At the AK13 level, Ga4PAs3 (#121) shows a computed band gap of 1.7 eV. Experimentally, Ga4PAs3 (alloy, F-43m) has a band gap of 1.72 eV (film, photoluminescence). At the r²SCAN0 level, Sc2AlN3 (#164) shows a computed band gap of 2.4 eV. At the DFT-PBEsol level, Mg8Sn3Ge (#221) (remark: doubtful: the gap is so narrow that the bands may be crossed or inverted) shows a computed band gap of 0.0 eV. According to DFT-HSE06, BeZnS2 (P-4m2) (+3% biaxial strain in the (001) plane) has a computed band gap of 4.1 eV. According to DFT-HSE06, AuInTe4 (#12) ((001) biaxial strain, ε = -3%) has a computed band gap of 0.0 eV. According to DFT-HSE06, tin monosulfide (SnS) (#156) has a computed band gap of 0.7 eV. Experimentally, SnS (Pnma) has a band gap of 1.1 eV. According to DFT-HSE06, beryllium sulfide (BeS) (#216) (keeping the BeSe lattice) has a computed band gap of 4.4 eV. Experimentally, unstrained BeS (F-43m) has a band gap of 5.5 eV. According to HISS, Ti2IrNi3 (#166) has a computed band gap of 0.0 eV.